Simulation summary

When a neutral magnesium monovacancy (site 3 of 3) in ordered Mg$_{0.375}$Zn$_{0.625}$O (P3m1) (48-atom cell) is calculated with DFT (PBEsol) (remark: doubtful: the moment doesn't fit the electron count, so bands are partly filled on this k-mesh), the theoretical widest gap near the Fermi level is 1.390 eV and the theoretical gap between filled and empty levels is 0.000 eV.
When a carbon-for-nitrogen substitution (site 5 of 6) in molybdenum chromium nitride Mo$_{7}$CrN$_{8}$ (Cm) (1 in 16) is calculated with DFT (PBE), the lattice constant a is 9.926 Å, the lattice constant b is 5.726 Å, the lattice constant c is 5.596 Å, the mean distance from the doped site to its 6 nearest neighbours is 2.141 Å and the change in volume per atom is 0.230 %.
When an ordered Sn$_{0.5}$Ge$_{0.5}$Se$_{0.5}$Te$_{0.5}$(11-20) slab (R3m) (4.2 Å film) is calculated with DFT (PBEsol), the mean distance to the nearest neighbour is 2.660 Å, the distance between the film's outermost nuclei is 2.125 Å and the shortest distance between two atoms is 2.553 Å.
We ran WC on Ag3Al (I4/mmm) and found that its theoretical band gap is 0.0 eV.
We ran DFT (PBEsol) on a neutral O vacancy (site 4 of 4) in ZrSi3O8 (P3) (36-atom cell) and found that its theoretical widest gap near the Fermi level is 3.343 eV and its theoretical gap between filled and empty levels is 3.343 eV.
We ran SCAN on the (100) surface of SnSi3 (P2/m) (11.4 Å film, hydrogen-capped) and found that its ionization potential is 4.6 eV.
When a two-dimensional structure of Hf$_{2}$S$_{2}$Se$_{4}$Zr (Cm) (2 layers) is calculated with HSE06@PBE, the theoretical smallest direct gap is 1.547 eV.
When a neutral germanium monovacancy (10-fold site) in α-Ge$_{2}$Mo (24-atom cell, Mo-rich) is calculated with DFT (PBE), the formation energy is 3.0 eV.
We ran optB88-vdW on the tin oxide SnO (Pmn2$_{1}$) and found that its theoretical smallest direct gap is 2.389 eV. When SnO (P4/nmm) is measured, the smallest direct gap is 2.5 eV.
When an arsenic-for-selenium substitution in PtSeTe (P3m1) (1 in 9) is calculated with r²SCAN+rVV10 (remark: doubtful), the density of states within about 0.4 eV of the Fermi level is 0.272 states/eV per atom.
When a Mg$_{3}$SeTe$_{2}$(10-10) slab (P6$_{3}$mc) (7.8 Å film) is calculated with DFT (PBE), the theoretical band gap is 2.2 eV.
We ran DFT (PBE) on a neutral oxygen monovacancy (next to 1 Al) in ordered InGa$_{0.5}$Al$_{0.5}$O$_{3}$ (P-6m2) (30-atom cell) and found that its largest shift of a host atom is 0.194 Å.
When SSeW (P-3m1) (under +1.5% of biaxial strain in the (0001) plane (on the ordered crystal's own axes)) is calculated with rev-vdW-DF2, the theoretical widest gap near the Fermi level is 0.781 eV and the theoretical gap between filled and empty levels is 0.781 eV. Experimentally, SSeW (P3m1) has an optical gap of 1.9 eV (film, 1 layer, 0 K, photoluminescence).
We ran r2SCAN meta-GGA on LiNbO3-type MgO$_{3}$Si and found that its lattice constant a is 4.825 Å and its lattice constant c is 12.43 Å.
We ran MACE-MPA-0+D3(BJ) (machine-learned potential) on a β-O$_{7}$Si$_{2}$Y$_{2}$(110) slab (C2/m) (10.8 Å film) and found that its surface energy is 1.2 J/m².
When a wurtzite SZn(10-10) slab (P6$_{3}$mc) (13.1 Å film) is calculated with HSE06@PBE, the ionization potential is 6.8 eV. Measurements on SZn (phase not stated) find an ionisation energy of 7.5 eV.
When a CdPbSSe(11-20) slab (R3m) (6.0 Å film) is calculated with DFT (PBE), the electron affinity is 3.5 eV.
We ran DFT (PBE) on a germanium-for-arsenic substitution in ordered AlP$_{0.5}$As$_{0.25}$Sb$_{0.25}$ (Pm) (1 in 4) and found that its lattice constant a is 7.000 Å, its lattice constant b is 4.034 Å, its lattice constant c is 7.093 Å, its mean distance from the doped site to its 4 nearest neighbours is 2.459 Å and its change in volume per atom is -0.005 %.
When the (11-20) face of magnesium nickel oxide MgNiO$_{2}$ (R-3m) (7.5 Å film) is calculated with DFT (PBE), the net magnetic moment is 0.4 μB per atom.
When a copper-for-palladium substitution (site 3 of 3) in palladium selenide PdSe (P4$_{2}$/m) (1 in 16) is calculated with DFT (PBE), the lattice constant a is 6.822 Å, the lattice constant c is 7.027 Å, the mean distance from the doped site to its 4 nearest neighbours is 2.460 Å and the change in volume per atom is -0.237 %.
We ran r²SCAN+D3(BJ) on an arsenic-for-sulfur substitution in barium silver sulfide BaAg$_{2}$S$_{2}$ (C2/m) (under -3% of biaxial strain in the (10-10) plane, 12.5% As) and found that its theoretical widest gap near the Fermi level is 1.050 eV and its theoretical gap between filled and empty levels is 0.000 eV.
When the (11-20) surface of ScInO3 (R3c) (8.1 Å film) is calculated with r2SCAN meta-GGA, the surface energy is 1.6 J/m².
When the (11-20) surface of Li2NbBiO6 (R-3) (10.5 Å film) is calculated with DFT (PBE), the theoretical smallest direct gap is 0.953 eV.
We ran DFT (PBEsol) on an ordered In$_{0.5}$Al$_{0.5}$N(110) slab (I-42d) (10.1 Å film) (remark: doubtful: it includes the strain energy of another functional's geometry) and found that its surface energy is 1.9 J/m².